Crystal & Space group & Case & lab value & Method & Remark & Result \\
\hline
ScPd₆Ga₂ & C2/m & - & - & HSE & - & average DOS within approximately ±0.2 eV of the Fermi level 0.317 states/eV per atom \\
Ni3Al & P63/mmc & (0001) surface, 8.1 Å film & - & HSE & doubtful & workfunction 4.54 eV \\
Ti4InSbN2 & P-6m2 & neutral In-on-Sb antisite, 32-atom cell & - & HSE & - & average DOS within approximately ±0.4 eV of the Fermi level 0.458 states/eV per atom \\
MgInBr₃ & Pnma & - & a = 9.44, b = 3.954, c = 15.374 Å (diffraction, on the paper's own axes) & HSE & - & a 9.777 Å; cell parameter along the b axis 3.971 Å; cell length c 15.72 Å; calculated density 4.121 g cm⁻³; ⟨dNN⟩ 2.745 Å; shortest nearest-neighbor distance 2.615 Å \\
SrAg2GaSn & I4mm & In substituting for Ag, 1 in 10 & - & r²SCAN & - & a 4.641 Å; cell length c 11.10 Å; average distance from the dopant site to its 4 nearest neighbors 2.824 Å; change in cell volume per atom 1.084 % \\
SnTe & Pnma & - & SnTe (rock salt, Fm-3m): band gap 0.18 eV & HISS & - & calculated maximum gap around the Fermi energy 0.759 eV; calculated energy gap between occupied and unoccupied states 0.759 eV \\
Mg₃Y₃PtCuAl & P3 & neutral native platinum interstitial, 27-site supercell, all Δμ = 0 relative to the elemental phases & - & HSE & doubtful: it includes the strain energy of another functional's geometry & defect formation enthalpy ΔHf -1.26 eV \\
PdNiIn₄ & Fmmm & - & - & GGA-PBEsol & - & average DOS within approximately ±0.4 eV of the Fermi level 0.453 states/eV per atom \\
CaIr₂Al₉ & P6/mmm & copper on the iridium site, 16.7% Cu doping & - & HSE & - & average DOS within approximately ±0.4 eV of the Fermi level 0.209 states/eV per atom \\
BaTlAs & P3m1 & (11-20) face, 9.2 Å thick film & - & optB88-vdW & - & calculated E_gap 0.75 eV \\
zincblende HgSe & F-43m & zirconium on the mercury site, 1/16 substitution & - & r2SCAN+rVV10 & doubtful & energy of substitution -1.43 eV \\
HfSe₃ & - & neutral vacant selenium site (4-fold site) in a sheet, Hf-rich limit, 32-atom supercell & - & GGA-PBEsol & doubtful & defect formation enthalpy ΔHf 0.74 eV \\
Ca₄MgSe₅ & R-3m & neutral oxygen at an interstitial site, 30 atoms per supercell & - & HSE & - & calculated maximum gap around the Fermi energy 3.066 eV; calculated energy gap between occupied and unoccupied states 3.066 eV \\
AmOCl & P4/nmm & (101) face, 6.8 Å thick film & - & GGA-PBEsol & - & net magnetization 2.00 μB per atom \\
Hf₆In₂N & P-3m1 & (0001) face, 10.2 Å thick film & - & HSE & - & calculated E_gap 0.00 eV \\
FeCo₅Ni₁₂ & Cmmm & (010) face, 10.5 Å thick film & - & r2SCAN+rVV10 & - & calculated E_gap 0.00 eV \\
CuNb2O6 & P-1 & (100) surface, 10.9 Å film & CuNb2O6 (phase not stated): band gap 1.9 eV (powder, p-type, solution combustion synthesis, calcined at 600 C) & r2SCAN+D3(BJ) & not the ground state & calculated E_gap 1.08 eV \\
LaPdGa₂Si & Imm2 & - & - & GGA-PBEsol & - & Debye temperature from elastic wave velocities 319.9 K \\
CaMg₃ & P6₃/mmc & (10-11) face, 15.7 Å thick film & - & GGA-PBEsol & - & workfunction 3.50 eV \\
KNa₂P & Pmmn & (010) face, 9.6 Å thick film & - & r²SCAN & - & surface energy σ 0.35 J/m2 \\
Ca₂Ir₃PdGe₄ & P-4m2 & - & - & r²SCAN & - & average DOS within approximately ±0.4 eV of the Fermi level 0.503 states/eV per atom \\
InO & I4/mmm & - & - & BLYP & - & bulk modulus B 72 GPa \\
ZnAlAsS & R3m & - & - & HSE & - & calculated smallest direct gap 2.210 eV \\
MgAu₂F₈ & P2₁/c & gallium on the magnesium site, 1/4 substitution & - & r²SCAN & - & a 5.492 Å; cell parameter along the b axis 5.518 Å; cell length c 10.69 Å; average distance from the dopant site to its 6 nearest neighbors 1.903 Å; change in cell volume per atom -0.261 % \\
FrMnCl3 & P63/mmc & Al substituting for Mn, 1 in 6 & - & BEEF-vdW & - & net spin magnetisation per cell 24 Bohr magnetons; largest single-site spin moment (m_max) 4.349 Bohr magnetons \\
Ta2NbCN2 & P3m1 & Mo substituting for Nb, 1 in 4 & - & r²SCAN & - & energy of substitution 0.44 eV \\
Sc₂NiAs & Amm2 & (010) face, 9.1 Å thick film & - & BEEF-vdW & - & average DOS within approximately ±0.2 eV of the Fermi level 0.996 states/eV per atom \\
Ag₂ZnSnS₂Te₂ & Fmm2 & neutral vacant silver site, 32 atoms per supercell & - & r²SCAN & - & calculated energy gap between occupied and unoccupied states 0.000 eV \\
NbRhNi & Amm2 & (100) face, 13.5 Å thick film & - & r2SCAN+rVV10 & - & average DOS within approximately ±0.2 eV of the Fermi level 0.657 states/eV per atom \\
Ag₂TeSe₄ & Pbam & niobium on the tellurium site, 1/4 substitution & - & GGA-PBEsol & - & energy of substitution -2.21 eV \\
Y₂Ni₂Sn & P2/m & - & - & MS-B86bl & - & average DOS within approximately ±0.4 eV of the Fermi level 0.672 states/eV per atom \\
Zr₃HfTi₂GeSi₂ & Amm2 & - & - & PBEsol+DMFT & - & maximum long-time d-shell magnetic moment in the paramagnetic phase 0.141 Bohr magnetons; largest instantaneous d-shell magnetic moment 1.631 Bohr magnetons; quasiparticle mass enhancement factor m*/mb 1.077 \\